DFT results

rhombohedral Bi (R-3m) by rev-vdW-DF2 → average volume per atom 36 Å³ per atom [observed: volume = 34.99 Å³/atom (4 K, diffraction)]
chalcopyrite CuFeS$_{2}$ by RPBE → average volume per atom 19 Å³ per atom [observed: volume = 18.22 Å³/atom (diffraction)]
Nd3Te4 (I-43d) by vdW-DF2 → average volume per atom 35 Å³ per atom [observed: volume = 29.95 Å³/atom (diffraction)]
monoclinic CsBi$_{4}$Te$_{6}$ (C2/m) by r2SCAN+rVV10 → average volume per atom 37 Å³ per atom [observed: volume = 36.49 Å³/atom (293 K, diffraction)]
cubic LiBaF$_{3}$ (Pm-3m) by DFT-LDA → average volume per atom 12 Å³ per atom
rhombohedral Sb by RPBE → average volume per atom 33 Å³ per atom [observed: volume = 30.20 Å³/atom (diffraction)]
antiperovskite Fe$_{4}$N by MS2 → average volume per atom 11 Å³ per atom [observed: Fe4N (P-43m): volume = 10.89 Å³/atom (diffraction)]
orthorhombic YGa (Cmcm) by optB86b-vdW → average volume per atom 24 Å³ per atom [observed: volume = 23.79 Å³/atom (diffraction)]
Co2Al5 (P63/mmc) by optB88-vdW → average volume per atom 14 Å³ per atom [observed: volume = 13.67 Å³/atom (diffraction)]
L12 ZrRh$_{3}$ by HSE → average volume per atom 15 Å³ per atom [observed: volume = 14.68 Å³/atom (diffraction)]
Yb (Fm-3m) by vdW-DF3-opt2 → average volume per atom 33 Å³ per atom [observed: Yb (P63/mmc): volume = 41.63 Å³/atom (diffraction)]
cubic Li$_{2}$Pt$_{3}$B (P4$_{3}$32) by GGA-PBEsol → average volume per atom 13 Å³ per atom [observed: volume = 12.84 Å³/atom (diffraction)]
AlO(OH) (Pmn21) by r²SCAN → average volume per atom 7 Å³ per atom [observed: volume = 7.05 Å³/atom (diffraction)]
tetragonal LiLuF$_{4}$ by RPBE → average volume per atom 13 Å³ per atom
hexagonal CsMnBr$_{3}$ (P6$_{3}$/mmc) by r²SCAN → average volume per atom 33 Å³ per atom [observed: volume = 32.76 Å³/atom (diffraction)]
orthorhombic Nd$_{2}$Te$_{3}$ (Pnma) by r²SCAN → average volume per atom 33 Å³ per atom [observed: volume = 31.72 Å³/atom (153 K, diffraction)]
CsTmZnTe3 (Cmcm) by PBE0 → average volume per atom 36 Å³ per atom [observed: volume = 34.86 Å³/atom (153 K, diffraction)]
tetragonal Co$_{2}$B (I4/mcm) by r2SCAN+D3 → average volume per atom 8 Å³ per atom [observed: volume = 8.85 Å³/atom (diffraction)]
cubic NbFeSb (F-43m) by RPBE → average volume per atom 18 Å³ per atom
antiferroelectric orthorhombic PbHfO$_{3}$ by r²SCAN → average volume per atom 14 Å³ per atom [observed: volume = 14.10 Å³/atom (100 K, diffraction)]
cerium ruthenium antimonide CeRu4Sb12 (Im-3) by HSEsol → average volume per atom 23 Å³ per atom
monoclinic YCl$_{3}$ (C2/m) by optB86b-vdW → average volume per atom 30 Å³ per atom [observed: volume = 31.05 Å³/atom (diffraction)]
CoSn-type RhPb by HSE → average volume per atom 21 Å³ per atom [observed: volume = 20.61 Å³/atom (diffraction)]
Ru2VGe (Fm-3m) by BEEF-vdW → average volume per atom 14 Å³ per atom